ThTi2O6 (C2/c) / DFT (PBEsol) / V/N 12 Å³ per atom [observed: volume = 12.11 Å³/atom (diffraction)]
zinc monoxide (F-43m, cubic) / PET-OMat-S (machine-learned potential) / V/N 12 Å³ per atom [observed: ZnO (P63mc): volume = 11.90 Å³/atom (298 K, diffraction)]
ZnSnCd2O4 (I4mm, tetragonal) / rev-vdW-DF2 / V/N 15 Å³ per atom
Ga3PAsBi (Imm2, orthorhombic) / DFT (PBEsol) / V/N 24 Å³ per atom
ordered Sn0.5GeSi1.5N4 (Pm, monoclinic), -2.4% (010) biaxial strain / r2SCAN meta-GGA / V/N 11 Å³ per atom
WSeTe (P63mc), -1.5% biaxial strain in the (0001) plane / SevenNet-0+D3(BJ) (machine-learned potential) / V/N 22 Å³ per atom
Pb3HgTe4 (R-3m, rhombohedral) / GFN1-xTB (tight binding) / V/N 29 Å³ per atom
ScVC2 (R-3m, rhombohedral), -0.75% (0001) biaxial strain / DFT-LDA / V/N 10 Å³ per atom
Ca4As2Se (P-6m2, hexagonal) / DFT (PBEsol) / V/N 36 Å³ per atom
cubic calcium difluoride / r2SCAN meta-GGA / V/N 13 Å³ per atom [observed: volume = 13.59 Å³/atom (298 K, diffraction)]
CaFeOS (Cmc21), at 2 GPa / revTPSS / V/N 16 Å³ per atom [observed: CaFeOS (P63mc) at ambient pressure: volume = 17.29 Å³/atom (293 K, diffraction)]
Heusler MnNi2Sb / r2SCAN meta-GGA / V/N 14 Å³ per atom [observed: volume = 13.50 Å³/atom (diffraction)]
rutile germanium oxide (P42/mnm, tetragonal), +0.5% (001) biaxial strain / PET-OMat-S (machine-learned potential) / V/N 10 Å³ per atom [observed: unstrained GeO2 (P42/mnm): volume = 9.20 Å³/atom (diffraction)]
ordered W0.5Mo0.5Te2 (P21/m, monoclinic), -0.8% (001) biaxial strain / PBE+D3(BJ) / V/N 24 Å³ per atom
Na5LiS6 (Amm2, orthorhombic) / WC / V/N 21 Å³ per atom
Sr2HfSnO6 (Fm-3m, cubic), pressurized to 4.5 GPa / r2SCAN meta-GGA / V/N 13 Å³ per atom
B2NP (P3m1, trigonal), [1-100] axis strained uniaxially by -1% / DFT (PBEsol) / V/N 9 Å³ per atom
LaAuO2 (R-3m, rhombohedral) / DFT (PBEsol) / V/N 19 Å³ per atom
Li8HfO6 (R-3, rhombohedral), +1% (0001) biaxial strain / DFT (PBE) / V/N 9 Å³ per atom
ordered Ba0.5Ca0.5TiO3 (P4/mmm, tetragonal), +4.5% (110) biaxial strain / DFT (PBE) / V/N 13 Å³ per atom
TiCu (P-6m2) / RPBE / V/N 15 Å³ per atom [observed: TiCu (P4/mmm): volume = 14.08 Å³/atom (diffraction)]
FeCr2CSn (P4/mmm, tetragonal) / MACE-MPA-0 (machine-learned potential) / V/N 12 Å³ per atom
InBNSb (R3m, rhombohedral) / PET-OMat-S (machine-learned potential) / V/N 18 Å³ per atom
Si3Sb4 (P63/m, hexagonal) / PET-OMat-S (machine-learned potential) / V/N 33 Å³ per atom
Sr2SnS4 (Ama2, orthorhombic), +1.2% (010) biaxial strain / DFT (PBEsol) / V/N 27 Å³ per atom [observed: unstrained Sr2SnS4 (Ama2): volume = 26.61 Å³/atom (diffraction)]
SnGe3Te4 (Cmmm) / DFT (PBEsol) / V/N 28 Å³ per atom
LaInS3 (P3m1, trigonal) / PET-OMat-S (machine-learned potential) / V/N 28 Å³ per atom
NbRu2Ag (Fm-3m) / PET-MAD-S 1.6 (machine-learned potential) / V/N 15 Å³ per atom
ordered Ge0.625Si0.375 (Pmm2, orthorhombic), [100] axis strained uniaxially by +0.75% / r2SCAN meta-GGA / V/N 22 Å³ per atom
AuCu3-type YSn3 (Pm-3m), -1.2% uniaxial strain along [111] / CHGNet 0.3.0 (machine-learned potential) / V/N 26 Å³ per atom
SrTaNb2O6 (Amm2), -0.8% uniaxial strain along [001] / SevenNet-l3i5 (machine-learned potential) / V/N 13 Å³ per atom
Zn7S4Se3 (R3m), +1.5% biaxial strain in the (0001) plane / PET-OMat-S (machine-learned potential) / V/N 22 Å³ per atom